Simulation summary

1. Ir2Au (space group Fd-3m, No. 227): r²SCAN volume 16.5 Å3/atom
2. CaIn2O4 (space group P21/m): MACE-MPA-0 (machine-learned potential) min. optical phonon freq. at Γ (imag. as negative) 82.03 1/cm
3. wurtzite boron phosphide, (11-20) in-plane biaxial strain of +0.75%: HSE06 calculated direct band gap 3.542 eV, strain energy E_s 1.907 meV atom⁻¹, average of the two in-plane principal stresses (tension taken as positive) 3.471 GPa [experiment: BP (F-43m): smallest direct gap = 4.25 eV (film, photo- and electroreflectance)]
4. KRbAl2O4 (space group I-4, No. 82): r2SCAN+D3(BJ) volume 14.7 Å3/atom
5. Li2IrGa (space group F-43m, No. 216): r²SCAN bulk resistivity at room temperature 7.0 μΩ-cm
6. InAl2P3 (space group I-4m2): GGA-PBEsol (remark: without LO-TO splitting) highest Γ-point phonon frequency 429 1/cm
7. ScInO2 (space group P63/mmc): HSE06 calculated band gap E_g 0.31 eV
8. Mg4CdTe5 (space group I-4m2, No. 119): TM formation energy per atom -0.73 eV/atom
9. Au2Ga2SSe3 (space group C2): optPBE-vdW formation energy per atom -0.37 eV/atom
10. BaSr3H4N4 (space group Imm2): r²SCAN lattice parameter a 5.314 Å, length of lattice vector b 11.16 Å, lattice parameter c 6.410 Å, theoretical density 4.021 g cm⁻³, mean nearest-neighbor separation 1.514 Å
11. InGaSSe (space group Cm, No. 8): MACE-MPA-0+D3(BJ) (machine-learned potential) volume 23.6 Å3/atom
12. Ca2Pd3Cu (space group R-3m, No. 166): GGA-PBEsol bulk resistivity at room temperature 11.0 μΩ-cm
13. ZrNbC2 (space group R3m): HSE06 calculated band gap E_g 0.00 eV
14. Pb2SSe (space group C2/m, No. 12): PET-OMAD-S (machine-learned potential) Hill shear modulus 23.42 GPa, Hill Young's modulus E_H 60.79 GPa, VRH Poisson's ratio 0.298, longitudinal acoustic velocity (polycrystalline average) 3.176 km s⁻¹, transverse elastic wave velocity in the polycrystal 1.704 km s⁻¹, Debye temperature from elastic constants 188.8 K
15. Sr2AgAs (space group R-3m, No. 166): PBEsol+D3(BJ) volume 30.7 Å3/atom
16. LiBiTe2 (space group R-3m, No. 166): mBJ average electron effective mass 0.20 mₑ
17. CsCaScF6 (space group P-6): GGA-PBEsol formation energy per atom -3.58 eV/atom
18. BaCdAg2Zn (space group F222, No. 22): HSE06 volume 26.0 Å3/atom
19. TaAu (space group P4/nmm, No. 129): r²SCAN density of states N(E) averaged over approximately E_F ± 0.2 eV 0.708 states/eV per atom
20. Ba4SiGeO8 (space group Pmn21, No. 31), at a pressure of 4 GPa: HSE06 longest Ge bond length in the first coordination shell 1.759 Å, volume change -4.964 %
21. ScInN2 (space group R3m, No. 160), +0.75% strain applied along the [0001] axis: r²SCAN volume 15.1 Å3/atom
22. Sc2TiInO (space group P4/mmm): GGA-PBEsol incompressibility 119 GPa
23. Zr2TiNi (space group P4/mmm): r²SCAN formation energy per atom -0.15 eV/atom
24. AgAlSiTe4 (space group I-4, No. 82): PET-MAD-S 1.6+D3(BJ) (machine-learned potential) (remark: without LO-TO splitting) highest Γ-point phonon frequency 360 1/cm